* Ti2TaN3 [I4/mmm, No. 139]: DFT (r2SCAN) theoretical band gap 0.00 eV
* CrB3 [R-3m], on the lattice of ReB3: DFT-PBEsol theoretical band gap 0.00 eV
* RbLiSnCl6 [P312, No. 149], at 3 GPa: mTASK theoretical band gap 4.67 eV
* Cu2CdTiS4 [I-42m, No. 121]: DFT (LDA) theoretical band gap 0.62 eV
* C40 chromium disilicide: BLYP theoretical band gap 0.35 eV; vs lab value: band gap 0.35 eV
* Ca2ZnNSb [P4/mmm]: hybrid DFT (HSE06) theoretical band gap 0.00 eV
* Ca3Cu2Zn2P4 [P-3m1, No. 164], -4.5% uniaxial strain along [0001]: MN15 theoretical band gap 2.20 eV
* MoCu2Al [P2/m, No. 10], on the lattice of TiCu2Al: OFR2 theoretical band gap 0.00 eV
* ordered Si0.25Ge0.75O2 [P1, No. 1]: hybrid DFT (HSE06) theoretical band gap 6.13 eV
* fluorite-type strontium difluoride: DD-RSH-CAM theoretical band gap 13.18 eV
* Lu3InN [Pm-3m], on the lattice of Sc3InN: DFT (r2SCAN) theoretical band gap 0.00 eV
* SnGe [P-3m1], at 2 GPa: optB88-vdW theoretical band gap 0.00 eV